Simulation summary

According to r2SCAN, ZnHgCd2Te4 in P3m1 has a conduction-band effective mass of 0.06 m₀.
According to r2SCAN, cubic perovskite potassium trifluoronickelate in Pm-3m (+1.5% biaxial strain in the (001) plane) has an average volume per atom of 13.0 Å³/atom.
At the LDA level, a two-dimensional (2D) nanosheet of Mo2S3Se (on the lattice of Sn2S3Se) (remark: doubtful) shows a density of electronic states g(E) within roughly 0.2 eV on either side of the Fermi level of 0.479 states/eV per atom.
At the r2SCAN level, marcasite-type iron diselenide in Pnnm shows a lowest ω_opt(Γ) (< 0 if imaginary) of 152.3 1/cm.
According to PBE, VTaLi2O6 in R3 (remark: doubtful) has a conduction-band effective mass of 2.51 m₀.
According to r2SCANh, ZnSnSb2 in I-42d has a computed band-gap energy of 0.60 eV. As measured, ZnSnSb2 (I-42d) has a band gap of 0.4 eV.
According to HSE06, TaHf2ScO8 in I-4 (+2% biaxial strain in the (001) plane) has a computed minimum vertical band gap of 5.378 eV.
At the PET-MAD-S 1.6 (machine-learned potential) level, Al4In2NAs5 in P3m1 shows an arithmetic mean of the Voigt and Reuss shear moduli of 37.25 GPa, a Young's modulus (Voigt–Reuss–Hill average) of 95.35 GPa, a c11 of 124.7 GPa, a c12 of 48.28 GPa, a c13 of 38.41 GPa and a c33 of 150.8 GPa.